First-principles data

Crystal, Space group, Theory, Result, observed
Re3B, Cmcm, rVV10, cell parameter a 2.928 angstrom; lattice constant b 9.460 angstrom; cell parameter along the c axis 7.400 angstrom, "a = 2.89, b = 9.313, c = 7.258 Å (diffraction, on the paper's own axes)"
B2 HoRh, -, rev-vdW-DF2, mean atomic volume 19.3 Å^3/atom, volume 19.44 Å³/atom (diffraction)
Ba2V2Te2O11, P21/m, optB88-vdW, formation enthalpy -2.39 eV/atom, -
zinc-blende HgSe, F-43m, RPBE, C33 45.9 GPa; C44 20.6 GPa; C66 20.6 GPa, "C44 22.01 GPa (300 K, 10 MHz ultrasonic pulse-echo)"
Ba2GaSe4, P21/c, HSEsol, cell parameter a 13.133 angstrom; lattice constant b 6.394 angstrom; cell parameter along the c axis 20.549 angstrom; angle between the a and c axes 104.28 deg, "a = 13.239, b = 6.431, c = 20.643 Å (single crystal, single-crystal X-ray diffraction, on the paper's own axes)"
beta-LiGaO2, -, r²SCAN+D4, G (polycrystalline average) 50.7 GPa; polycrystalline Young's modulus E 130 GPa; Poisson's ratio (polycrystalline average) 0.279; C11 184 GPa; C12 75.7 GPa; C13 58.8 GPa, -
CsSmGeSe4, P212121, r²SCAN+rVV10, mean atomic volume 31.0 Å^3/atom, "volume 31.04 Å³/atom (298 K, diffraction)"
beta-FeB, Pnma, BLYP, G (polycrystalline average) 121 GPa; polycrystalline Young's modulus E 313 GPa; Poisson's ratio (polycrystalline average) 0.293; C11 339 GPa; C12 196 GPa; C13 171 GPa, "Young's modulus 343 GPa (298 K), Poisson's ratio 0.15"